LDA gives tetragonal perovskite SrRuO₃ in I4/mcm, #140 an atomic volume of 11.6 Å³/atom. Measurements on SrRuO3 (Pnma) find a volume of 12.08 Å³/atom (diffraction).
r2SCAN gives BC8 Si an atomic volume of 18.3 Å³/atom. Experimentally, it has a volume of 18.26 Å³/atom (diffraction).
r2SCAN gives Ti₃Nb₂Ru₅ in P2/m, #10 an atomic volume of 15.0 Å³/atom.
revPBE gives tetragonal Mn₃Ga (+3% uniaxial strain along [100]) a net magnetization of 0.40 Bohr magnetons per atom. In experiments on unstrained Mn3Ga (D022, I4/mmm), the saturation moment per atom is 0.26 μB.